DFT results

Ca<sub>2</sub>SOCl<sub>2</sub> (C2) by rev-vdW-DF2 (remark: doubtful) -> hole mass (harmonic mean over directions) 1.674 m_e
Sr<sub>3</sub>Pb<sub>5</sub>O<sub>8</sub> (I4mm), lattice fixed to that of Ba<sub>3</sub>Pb<sub>5</sub>O<sub>8</sub> by PBEsol -> mean electron effective mass 1.36 m_e
ThNI, 2D form by PBEsol+U -> ionization energy 5.88 eV
MnPdPtO<sub>6</sub> (P-31c), (0001)-layered antiferromagnetic order by SCAN+rVV10 -> largest spin moment on one atom 2.787 μB, energy relative to the ferromagnetic start 0.45 meV per Mn atom
Na<sub>2</sub>PbF<sub>2</sub>I<sub>4</sub> (I4/mmm) by r2SCAN -> hole mass (harmonic mean over directions) 0.784 m_e
BaSc<sub>2</sub>FeO<sub>6</sub> (R-3) by PBEsol -> density of states within about 0.2 eV of the Fermi level 0.551 states/eV per atom, spin polarisation near the Fermi level -100 %, largest spin moment on one atom 1.603 μB
HfTaNb<sub>4</sub>B<sub>8</sub> (C2/m), +2.25% equibiaxial strain in (001) by PET-MAD-S 1.6 (machine-learned potential) -> volume 11.0 Å³/atom
CsTlLi2Br4 (I-42m) by SOGGA -> mean electron effective mass 0.52 m_e
AgCuCdSiTe<sub>4</sub> (I-4), +1.6% biaxial strain in (001), no Poisson relaxation by PBEsol -> theoretical band gap 0.15 eV
Hf<sub>2</sub>NbFe<sub>4</sub>Ge<sub>4</sub> (Immm) by PBEsol -> volume 14.3 Å³/atom
MgZnGa<sub>2</sub>Al<sub>2</sub>O<sub>8</sub> (Imm2), -1% equibiaxial strain in (001) by HSE06 -> onset of strong absorption (10 per μm) 6.377 eV, reflectance at 589 nm 7.168 %, refractive index at 589 nm 1.731, extinction coefficient at 589 nm 0.000, refractive index at 193 nm 1.958, extinction coefficient at 193 nm 0.159
HfSn<sub>2</sub>S<sub>4</sub>Se<sub>2</sub> (P-3m1) by r2SCAN+D3(BJ) -> formation energy -0.96 eV/atom
Zr<sub>2</sub>S<sub>3</sub> (C2/m), ε_[100] = -0.75%, uniaxial by r2SCAN -> lattice constant a 6.241 Å, lattice constant b 10.91 Å, lattice constant c 6.359 Å, density 4.528 g/cm³, mean distance to the nearest neighbour 2.540 Å, shortest distance from Zr to its first shell of neighbours 2.531 Å; vs lab value: unstrained Zr2S3 (cubic): density 4.29 g/cm³ (theoretical density)
SnAsSe (Pnna) by PET-OMat-S (machine-learned potential) (remark: doubtful: it includes the strain energy of another functional's geometry) -> formation energy -0.17 eV/atom
Zr<sub>3</sub>PtNiZnAl<sub>3</sub> (P-6) by MACE-MPA-0 (machine-learned potential) -> bulk modulus 126 GPa
GeSi<sub>4</sub>C<sub>4</sub>Sn (I-4) by PBEsol -> elastic Debye temperature 730.1 K
Lu<sub>4</sub>FeCd<sub>3</sub> (P4/mmm) by HSE06 -> theoretical band gap 0.00 eV
CsSrH<sub>3</sub> (Pm-3m) by PET-OMat-S (machine-learned potential) -> volume 23.3 Å³/atom
NbWRuNi5 (Pmm2), -1% biaxial strain in the (001) plane by r2SCAN -> volume 12.2 Å³/atom
Sn4Se3Te, sheet by HSE12s -> ionization energy 4.62 eV
PuSe2 (P4/nmm) by PBEsol -> lattice constant a 4.040 Å, lattice constant c 8.065 Å, density 10.14 g/cm³, mean distance to the nearest neighbour 2.909 Å, shortest distance from Se to its first shell of neighbours 2.856 Å, longest distance from Se to its first shell of neighbours 3.006 Å
YScAl<sub>4</sub> (Pmma) by PBEsol -> formation energy -0.52 eV/atom
La<sub>4</sub>PtCu<sub>2</sub>Pd (Pmm2) by r2SCAN+rVV10 -> theoretical band gap 0.00 eV
Ta4SnC2Se (P-6m2) by r2SCAN -> lattice constant a 3.344 Å, lattice constant c 12.64 Å, density 12.83 g/cm³, mean distance to the nearest neighbour 2.364 Å, shortest distance from C to its first shell of neighbours 2.197 Å, longest distance from C to its first shell of neighbours 2.206 Å
ZrPt6Ag (P4/mmm), -1.2% biaxial strain in the (001) plane by r2SCAN -> strain normal to the (001) plane 1.502 %
Cs2RbFeF6 (I4/m), spins alternating (110) planes by r2SCAN (remark: doubtful: it includes the strain energy of another functional's geometry) -> energy relative to the ferromagnetic start 0.86 meV per Fe atom
Mn23Si6 (Fm-3m), at 1.5 GPa by PBEsol -> bulk modulus 203 GPa
α-N (Pa-3) by r2SCAN+D3(BJ) (remark: doubtful: the pseudopotential, basis or grid may have caused an error) -> theoretical band gap 7.74 eV; vs lab value: N2 (Pa-3): optical gap 8.5 eV (film, 6 K, VUV absorption)
Nb3V (Cmcm) by SevenNet-0 (machine-learned potential) -> lowest optical phonon at the zone centre (negative if imaginary) 60.02 cm⁻¹
Cu<sub>2</sub>RhCo<sub>4</sub>Ni (P4/mmm) by PBEsol (remark: doubtful) -> magnetocrystalline anisotropy (positive for an easy axis) 0.049 meV/atom, magnetocrystalline anisotropy per volume (positive for an easy axis) 0.707 MJ/m³
Lu<sub>2</sub>Pt<sub>2</sub>In (P4/mbm) by optB88-vdW -> volume 21.2 Å³/atom
Fe3Ge (Fm-3m) by LDA (VWN) -> net magnetic moment 1.24 μB/atom; vs lab value: saturation moment per atom 1.323 μB (saturation magnetisation)